| Formula | Space group | System | Functional | Result | experiment |
|---|---|---|---|---|---|
| Al₂GaAsSb₂ | No. 8 | - | WC | calculated smallest direct gap 0.858 eV | - |
| NbTaLi₂O₆ | No. 5 | +3% [001] uniaxial strain | PBEsol | longest distance from O to its first shell of neighbours 2.140 Å; mean transverse strain 0.060 % | - |
| NiMo | No. 123 | +0.8% biaxial strain parallel to (001) | r2SCAN | lowest optical phonon at the zone centre (negative if imaginary) 181.1 cm⁻¹ | - |
| tetragonal perovskite TiBaO₃ | - | - | PET-OMat-S+D3(BJ) (machine-learned potential) | volume 13.1 Å³ per atom | volume = 12.86 Å³/atom (diffraction) |
| ZrSiC₂ | No. 123 | - | PBEsol | density 5.339 g/cm³; mean distance to the nearest neighbour 2.225 Å; lattice constant a 3.146 Å; lattice constant c 4.503 Å; mean distance from the Si site to its 6 nearest neighbours 2.234 Å | - |
| BiSnSbSe₄ | No. 160 | +2% [0001] uniaxial strain | r2SCAN | density of states within about 0.2 eV of the Fermi level 0.413 states/eV per atom; energy relative to the unstrained cell 0.628 meV/atom; uniaxial stress, positive in tension 0.241 GPa | - |
| Fe₄AsP | No. 11 | non-spin-polarized | WC | density of states within about 0.4 eV of the Fermi level 1.528 states/eV per atom | - |
| Ga₂YN₃ | No. 164 | - | PET-MAD-S 1.6 (machine-learned potential) | shear modulus (Hill average) 95.13 GPa; Young's modulus (Hill average) 247.9 GPa; elastic constant C11 380.7 GPa; elastic constant C12 156.4 GPa; elastic constant C13 94.50 GPa; elastic constant C33 433.1 GPa | - |
| CaGeSi | No. 160 | - | PBE+D3 | density of states within about 0.2 eV of the Fermi level 0.198 states/eV per atom; mean Fermi velocity 4.280 10⁵ m/s | - |
| AlGa₂N₃ | No. 156 | [11̄00], [0001] shear strain component = +4.5% | PBE | mean electron mass 0.19 electron masses | - |
| AlN | - | +1.5% biaxial strain parallel to (0001) | PBE+D3(BJ) | volume 10.6 Å³ per atom | unstrained AlN (P63mc): volume = 10.43 Å³/atom (diffraction) |
| B₃NP₂ | No. 44 | +1% biaxial strain parallel to (100) | PET-OMAD-S (machine-learned potential) | energy relative to the unstrained cell 3.119 meV/atom; mean in-plane stress, positive in tension 5.212 GPa | - |
| AgAuMg₆ | No. 123 | - | EAM (force field) | lowest optical phonon at the zone centre (negative if imaginary) 67.77 cm⁻¹ | - |
| PbInTe | No. 166 | at 3 gigapascals | r2SCAN | density of states within about 0.2 eV of the Fermi level 0.180 states/eV per atom | - |
| SnSiO₄ | No. 65 | - | GW (G₀W₀@PBE) | calculated band gap 3.76 eV | - |
| HfNbS4 | - | sheet, -1% biaxial strain in its plane | LDA | density of states within about 0.2 eV of the Fermi level 0.345 states/eV per atom; energy relative to the unstrained cell 2.508 meV/atom; mean in-plane stress, positive in tension -1.162 N/m | - |